{"formula": "tetragonal Zr2Pt2GaBi", "sg": "I-42d", "xc": "DFT (PBEsol)", "remark": "doubtful", "total (electronic + ionic) dielectric constant": 23}
{"formula": "Sc4Ti4Si3Ge", "sg": "I4mm", "xc": "DFT (PBEsol)", "formation enthalpy [eV/atom]": -0.7}
{"formula": "Mn2SnTe4", "sg": "Cmmm", "xc": "PBEsol+SOC", "remark": "not the ground state", "magnetic moment [Bohr magnetons per atom]": 0.0}
{"formula": "trigonal InGaAlAs3", "sg": "P3m1", "case": "+3% uniaxial deformation along [0001], cell otherwise fixed", "xc": "HSE06 hybrid DFT", "theoretical band-gap energy [eV]": 0.8}
{"formula": "tetragonal GeSi2", "sg": "I41/amd", "case": "+2% [100] uniaxial strain", "xc": "PET-OMat-S (machine-learned potential)", "energy difference ΔE with respect to the unstrained lattice [meV/atom]": 3.546, "uniaxial tensile stress (negative in compression) [GPa]": 2.654}
{"formula": "monoclinic GaAl5P5As", "sg": "Cm", "case": "ε_biax = -2% in the (001) plane", "xc": "SCAN+rVV10", "energy difference ΔE with respect to the unstrained lattice [meV/atom]": 9.833, "avg. in-plane stress (+ = tension) [GPa]": -3.923}
{"formula": "tetragonal AuB", "sg": "P4/nmm", "case": "keeping the IrB lattice", "xc": "DFT (PBEsol)", "density of states N(E) averaged over approximately EF ± 0.2 eV [states/eV per atom]": 0.318, "direction-averaged ωp [eV]": 6.188, "ab-plane unscreened plasma frequency [eV]": 5.285, "c-axis Drude plasma frequency [eV]": 7.681, "orientation-averaged ρλ product [10⁻¹⁶ Ω m²]": 9.685, "basal-plane ρλ [10⁻¹⁶ Ω m²]": 14.63}
{"formula": "tetragonal PtPd", "sg": "I41/amd", "xc": "PBEsol+DMFT", "largest persistent d-electron local moment in the paramagnet [μB]": 0.087, "max. instantaneous d moment [μB]": 0.779, "mass enhancement m*/m": 1.063}
{"formula": "monoclinic Ba2SrPbPt2O6", "sg": "Cm", "case": "ε_biax = -0.8% in the (010) plane", "xc": "HSE06 hybrid DFT", "remark": "without LO-TO splitting", "highest optical phonon frequency at Γ [1/cm]": 595}
{"formula": "rhombohedral In2Ga2Al3P7", "sg": "R3m", "xc": "r2SCAN meta-GGA", "remark": "without LO-TO splitting", "highest optical phonon frequency at Γ [1/cm]": 468}
{"formula": "orthorhombic ordered ZnS0.25Se0.25Te0.5", "sg": "Amm2", "xc": "r2SCAN meta-GGA", "lowest zone-centre optic mode frequency (negative when imaginary) [1/cm]": 46.38}
{"formula": "Co4GaAl2Sn", "sg": "Pmmm", "xc": "DFT (PBEsol)", "mixing enthalpy with respect to Pmmm Co4GaAl3 and Pmmm Co4GaSn3 [meV/atom]": 27.39, "Poisson's ratio (Voigt–Reuss–Hill average)": 0.300, "polycrystalline P-wave velocity [km s⁻¹]": 6.056, "polycrystalline transverse sound velocity [km s⁻¹]": 3.239, "Debye temperature from elastic constants [K]": 467.2}
{"formula": "Mg2Cd4S3Se3", "sg": "P3m1", "case": "+1% biaxial strain in the (0001) plane", "xc": "DFT (PBEsol)", "atomic volume [A^3/atom]": 26}
{"formula": "orthorhombic CdSb2", "sg": "Pna21", "xc": "rev-vdW-DF2", "average electron effective mass [m_e]": 0.11}
{"formula": "hexagonal LiCuS", "sg": "P-6m2", "xc": "SG4", "formation enthalpy [eV/atom]": -0.6}
{"formula": "cinnabar-type CdTe", "sg": "P3121", "case": "+1% uniaxial strain along [1-100]", "xc": "DFT-LDA", "lowest zone-centre optic mode frequency (negative when imaginary) [1/cm]": 10.96}
{"formula": "cubic Na2CdF6", "sg": "Fm-3m", "xc": "HSE06 hybrid DFT", "remark": "doubtful: a missing or small moment may come from starting with too little spin, or none", "theoretical band-gap energy [eV]": 0.0}
{"formula": "Cd5MgS4Se2", "sg": "P-3m1", "xc": "HSE06 hybrid DFT", "atomic volume [A^3/atom]": 21}
{"formula": "KAlO2", "sg": "Pna21", "experimental value": "KAlO2 (Pbca): volume 14.35 Å³/atom (300 K, diffraction)", "xc": "DFT-LDA", "atomic volume [A^3/atom]": 14}
{"formula": "monoclinic ordered MoS0.5Se1.5", "sg": "C2/m", "xc": "rVV10", "atomic volume [A^3/atom]": 21}
{"formula": "cubic ScCo3C", "sg": "Pm-3m", "xc": "DFT (PBEsol)", "bulk elastic modulus [GPa]": 235}
{"formula": "rhombohedral ordered Cd0.5Zn0.5In2O4", "sg": "R3m", "xc": "AM05", "formation enthalpy [eV/atom]": -1.5}
{"formula": "rhombohedral ordered Mg0.2Cd0.2Zn0.6Te", "sg": "R3m", "xc": "DFT (PBEsol)", "Debye temperature from elastic constants [K]": 196.1}
{"formula": "orthorhombic ordered Cd0.5Zn0.5S0.75Se0.25", "sg": "Cmm2", "case": "+2.4% [010] uniaxial strain", "xc": "MACE-MPA-0 (machine-learned potential)", "energy difference ΔE with respect to the unstrained lattice [meV/atom]": 2.473, "uniaxial tensile stress (negative in compression) [GPa]": 1.371}